Ge$_{2}$SiN$_{4}$ in P2$_{1}$/m, (010) facet, film thickness 4.6 Å by DFT (PBE) -> ionization energy 6.00 eV
ordered GeS$_{0.5}$Se$_{0.5}$, sheet by DFT (PBEsol) -> ionization energy 4.43 eV
In$_{2}$Te$_{2}$S in Cm, (010) facet, film thickness 4.3 Å by DFT-LDA -> ionization energy 5.49 eV
lutetium fluoride in P$\bar{3}$m1, (10$\bar{1}$0) facet, film thickness 6.6 Å by PBE+D3(BJ) -> ionization energy 8.82 eV
collapsed tetragonal Ca122 in I4/mmm, (101) facet, film thickness 3.7 Å by DFT (PBE) (remark: doubtful) -> ionization energy 4.71 eV
Cd2ZnS2Se in Imm2, (100) surface, 4.1 Å film by HSE06 hybrid DFT -> ionization energy 6.49 eV
ordered In$_{0.25}$Ga$_{0.25}$Al$_{0.5}$P in P3m1, (11$\bar{2}$0) facet, film thickness 3.9 Å by DFT (PBE) -> ionization energy 5.69 eV
ordered Sn$_{0.5}$Si$_{0.5}$O$_{2}$ in Cmmm, (010) facet, film thickness 9.7 Å by DFT (PBE) -> ionization energy 6.80 eV
wurtzite AlN in P63mc, (10-10) surface, 8.1 Å film by DFT (PBEsol) -> ionization energy 5.71 eV; vs measured: AlN (P63mc): ionisation energy 9.5 eV (air-exposed epitaxial film, unchanged after sputter and anneal, synchrotron ARUPS)
hexagonal H$_{2}$CdO$_{2}$, sheet, 2 layers thick by HSE06@PBE -> ionization energy 5.67 eV
silver chloride, (001) film, t ≈ 11 Å, outermost Ag atoms replaced with K by vdW-DF-cx -> ionization energy 3.14 eV
InCu$_{3}$O$_{2}$ in R$\bar{3}$m, (0001) facet, film thickness 6.5 Å by DFT-LDA -> ionization energy 5.15 eV
SiSSe in P3m1, sheet, 3 layers by PBEsol+D3(BJ) (remark: doubtful) -> ionization energy 6.02 eV
H4SnN2F2 in C2/m, sheet, 2 layers by r2SCAN meta-GGA -> ionization energy 6.24 eV
HfZrPtS6, neutral Hf vacancy in a sheet, 36-atom cell by r²SCAN+rVV10 -> ionization energy 6.83 eV
K2Te in Fm-3m, (111) surface, 9.5 Å film by rSCAN -> ionization energy 3.70 eV
epsilon-indium monoselenide in P$\bar{6}$m2, sheet, 3 layers thick by DFT-LDA -> ionization energy 5.70 eV
PbSiGe2 in P3m1, (11-20) surface, 8.3 Å film by DFT-LDA -> ionization energy 4.77 eV
beta-Si3N4 in P63/m, (0001) surface, 5.8 Å film by DFT-LDA -> ionization energy 6.47 eV
NaYS2 in R-3m, (11-20) surface, 7.9 Å film by rSCAN -> ionization energy 5.27 eV
ordered Hf$_{0.5}$Zr$_{0.5}$O$_{2}$ in Pmmn, (100) facet, film thickness 8.9 Å by r²SCAN+D3(BJ) -> ionization energy 5.34 eV
ordered Ge$_{0.5}$Si$_{0.5}$O$_{2}$ in P2$_{1}$, (001) facet, film thickness 14.3 Å by HSE06@PBE -> ionization energy 9.54 eV
orthorhombic tantalum(V) nitride, (001) facet, film thickness 15.4 Å by DFT (PBEsol) -> ionization energy 4.77 eV; vs measured: Ta3N5 (orthorhombic, Cmcm): ionisation energy 6.2 eV (nanostructure, UPS)
sinoite (disilicon dinitride oxide), (010) facet, film thickness 8.3 Å by DFT (PBEsol) -> ionization energy 6.58 eV